Formula; Space group; Case; expt.; Method; Remark; Result
tetragonal LaTaO4; I4_1/a, #88; -; LaTaO4 (Cmc21): volume 13.63 Å³/atom (diffraction); SCAN+rVV10; -; volume 13.9 Å³ per atom
tetragonal CsLiSe; P4_2/mmc, #131; -; -; DFT-PBEsol; -; formation energy -0.76 eV per atom
cubic BAs; F-43m, #216; +1.8% [110]/[001] shear strain; unstrained BAs (cubic (zinc blende), F-43m): band gap 1.82 eV (single crystal, 300 K, UV-visible absorption); M05-2X; -; theoretical band gap 3.85 eV
TiIrGe; P-6m2; -; -; RPA@r2SCAN; -; formation energy -0.72 eV per atom
hexagonal Mg3IrGa3Ge2; P-62m, #189; -; -; DFT-r2SCAN; -; formation energy -0.33 eV per atom
rhombohedral ordered Ga0.25Al1.75NSb; R3m, #160; -; -; PET-OMAD-S (machine-learned potential); -; formation energy -0.51 eV per atom
L12 Fe3Ga; -; +4.5% [001]/[110] shear strain; -; DFT (LDA); -; net magnetic moment 1.74 μB per atom
YPtAuAg; I-4m2; +1% uniaxial strain along [001], other dimensions held; -; DFT (LDA); -; theoretical band gap 0.00 eV
monoclinic MgGeSb2O8; C2/m, #12; -; -; vdW-DF-cx; -; formation energy -1.46 eV per atom
orthorhombic ordered Mg0.25Zn0.75O; Pmmm, #47; -; -; DFT-PBEsol; without LO-TO splitting; highest zone-center phonon frequency 504 cm⁻¹
monoclinic ordered Ga0.5Al0.5As0.75Sb0.25; C2, #5; (001) biaxial strain, ε = -1%; -; mBEEF; -; mean in-plane stress, positive in tension -1.258 GPa
tetragonal ordered Sc0.25In0.25Al0.5N; P-4m2, #115; at a pressure of 2.5 GPa; -; BLYP; -; theoretical smallest direct gap 2.026 eV